Computed values

compound, symmetry, measured, functional, result
α-dicobalt silicate, -, "volume = 10.51 Å³/atom (2 K, diffraction)", MS2, mean atomic volume 10.5 A^3/atom
trigonal dilithium hexafluorozirconate, -, -, HSEsol, frequency of the highest optical mode at Γ with LO–TO splitting 643 1/cm
hexagonal close-packed lutecium, -, volume = 29.69 Å³/atom (diffraction), HSE06+D3, mean atomic volume 28.7 A^3/atom
CeS, Fm-3m, -, r²SCAN, elastic constant C33 196 GPa; elastic constant C44 26.8 GPa; elastic constant C66 26.8 GPa